First-principles data

LaNiBN (P4/nmm) (+1.6% biaxial strain in the (110) plane) was studied in CHGNet 0.3.0 (machine-learned potential), where its volume equals 13.3 Å³/atom. In experiments on unstrained LaNiBN (P4/nmm), the volume is 13.29 Å³/atom (diffraction).

PdNiSi2 (P2_1, no. 4) (uniaxially strained by -2.25% along [001], zero transverse strain) was studied in GGA-PBEsol (remark: doubtful), where its shortest distance from Si to its first shell of neighbours equals 2.387 Å.